Calculated properties

## copper indium selenide in P2/m, monoclinic
r2SCAN+rVV10 results
heat of formation: -0.46 eV atom⁻¹
experiment: CuInSe2 (I-42d): formation enthalpy -200 kJ/mol

## RuLiO3 in C2/m, monoclinic
hybrid DFT (HSE06) results
computed E_gap: 2.44 eV

## FeTiSb in P4_2/mmc, tetragonal
DFT (r2SCAN) results
minimum swap energy ΔE_swap over pairs of unlike atoms: 2.14 eV

## AlFe2B2 in I4_1/amd, tetragonal
DFT (r2SCAN) results
largest site-resolved magnetic moment: 1.57 Bohr magnetons
magnetisation μ_0M: 0.77 T
absolute value of the spin polarization at E_F: 100 %
min(E_non-FM) − E_FM: 69 meV per magnetic atom
experiment: AlFe2B2 (orthorhombic AlFe2B2 type, Cmmm): saturation moment per atom 0.5 μB (powder, SQUID magnetometry); AlFe2B2 (Cmmm): ordered moment 1.3 μB (for Fe, 8 K, neutron powder diffraction)

## AgMnF9 in P-3
r2SCAN+rVV10 results
atomic volume: 12.0 Å3/atom

## Cr2KO4 in P2_1/m, monoclinic
r2SCAN+U results
computed E_gap: 0.00 eV

## ThHfZrN4 in Cmc21, (110) surface
DFT (r2SCAN) results
surface energy γ: 1.57 J m⁻²

## ordered Ge0.875Si0.125O2 in Cmmm, orthorhombic
r2SCAN+rVV10, averaged at 300 K results
average effective mass of holes: 1.61 mₑ

## cubic perovskite SrTaO3 in Pm-3m, (310) surface
r2SCAN+rVV10 results
surface energy γ: 1.37 J m⁻²

## Nb2Sr2SiO7 in P2_1, monoclinic
DFT (r2SCAN) results
heat of formation: -3.02 eV atom⁻¹

## (10-17)-oriented BiSb3Te6 surface in R3m, rhombohedral
r2SCAN+rVV10 results
surface energy γ: 0.41 J m⁻²

## GaMgLiP2 in Fdd2, orthorhombic
HSE06 with spin-orbit coupling results
E_g,dir − E_g (HSE06+SOC): 0.00 eV
E_g(HSE06) − E_g(HSE06+SOC): 0.02 eV

## W6NiLa6CaBa6LiO36 in P1, triclinic, bands: r2scan, kelvin: 600
r2SCAN+DMFT on the frontier bands at 600 K, paramagnetic results
paramagnetic gap from DMFT on the frontier bands: 1.8 eV
single-axis long-lived local moment of the paramagnetic phase with the frontier bands treated in DMFT: 1 Bohr magnetons

## Rh2SmGe2 in I4/mmm, tetragonal
DFT (r2SCAN) results
bulk modulus B: 141 GPa

## Al3AuP2Te2 in P-4m2, tetragonal, face: (0 0 1)
r2SCAN+rVV10, with faces that a learned potential relaxed and DFT didn't results
5 nm particle formation energy from slabs optimized with a machine learning potential rather than DFT: -0.341 eV atom⁻¹

## MgGeB2O6 in R-3, rhombohedral, point defect V_O^0
DFT (r2SCAN) results
vacancy-induced change in total magnetic moment: 0.00 Bohr magnetons

## Ni4Co3 in I4/mmm, tetragonal
DFT (r2SCAN) results
magnetization M: 1.19 μB per atom

## Zn3Fe3B in Pm, monoclinic
DFT (r2SCAN) results
atomic volume: 12.9 Å3/atom

## Er2Pd2O7 in Fd-3m
hybrid DFT (HSE06) results
remark: 4f levels left out
computed E_gap: 2.73 eV

## AlBeZnHgCuTe5 in C2, monoclinic
r2SCAN+rVV10 results
volumetric mass density: 6.05 g/cm3
energy above the lowest-energy combination of other phases: 10 meV atom⁻¹
energy of cohesion: 3.03 eV atom⁻¹

## Ag2Cu2Nb3 in Fmmm, orthorhombic
DFT (r2SCAN) results
volumetric mass density: 9.16 g/cm3
energy above the lowest-energy combination of other phases: 74 meV atom⁻¹
energy of cohesion: 4.61 eV atom⁻¹
total density of states (TDOS) at E_F: 0.53 per eV per atom

## Nb4Zr4Si8Sb4Se3S in P4mm, tetragonal
DFT (PBEsol) results
atomic volume: 17.8 Å3/atom

## Sr3Sc2O5Cl2 in I4/mmm
DFT (r2SCAN) results
magnetization M: 0.00 μB per atom

## AlZnON in P2_1/c, monoclinic
DFT (r2SCAN) results
rigidity modulus: 69 GPa
tensile modulus: 182 GPa

## SnBa3S5 in Pnma, orthorhombic, point defect In_Sn
r2SCAN, against HSE06's band edges results
donor depth below E_c: 2.19 eV
acceptor transition level of the dopant relative to the valence-band maximum: 0.87 eV
deepest defect level measured from the nearest band edge: 0.87 eV

## (001)-oriented Pd7Co surface in I4/mmm, tetragonal
RPBE results
surface energy γ: 1.23 J m⁻²

## Ir4As3Se5 in R3, rhombohedral
r2SCAN+rVV10 results
remark: the magnetic order is undecided
magnetization M: 0.01 μB per atom

## Zn3HgTeSe3 in R3m, rhombohedral
HSE06 with spin-orbit coupling results
computed E_gap: 1.23 eV

## Pt7Al in P4/mbm, (101) surface
DFT (r2SCAN) results
vacuum work function: 5.24 eV

## Al2Hf3Li in Fd-3m, cubic
DFT (r2SCAN) results
heat of formation: -0.21 eV atom⁻¹

## V11S16 in P-1, triclinic
DFT (r2SCAN) results
largest site-resolved magnetic moment: 1.84 Bohr magnetons
magnetisation μ_0M: 0.23 T
absolute value of the spin polarization at E_F: 63 %
min(E_non-FM) − E_FM: -51 meV per magnetic atom

## CuBa3NaTe4 in R3m, rhombohedral
DFT (r2SCAN) results
atomic volume: 38.2 Å3/atom